Computed values

## H$_4$POI (Cm, no. 8)
r2SCAN+D4 results
atomic volume: 17.1 Å3/atom

## Fr$_2$MgSnTe$_4$ (I$\bar{4}$2m, no. 121)
r2SCAN+rVV10 results
atomic volume: 40.3 Å3/atom

## YHS (P6$_3$/mmc, no. 194)
HSEsol results
atomic volume: 14.6 Å3/atom

## Rb$_3$Fe$_2$Cl$_9$ (P$\bar{3}$m1, no. 164)
r2SCAN+U+rVV10 results
atomic volume: 25.4 Å3/atom

## Zr$_2$H (P$\bar{3}$m1, no. 164)
r²SCAN results
atomic volume: 16.6 Å3/atom

## CaYCu$_4$ (Imm2, no. 44)
r²SCAN results
atomic volume: 17.9 Å3/atom

## Mn5Si3-type Zr$_5$Si$_3$
PBEsol results
atomic volume: 18.8 Å3/atom
lab value: volume 18.71 Å³/atom (diffraction)

## LaMg$_3$N$_3$ (P6$_3$/m, no. 176)
r²SCAN results
atomic volume: 15.7 Å3/atom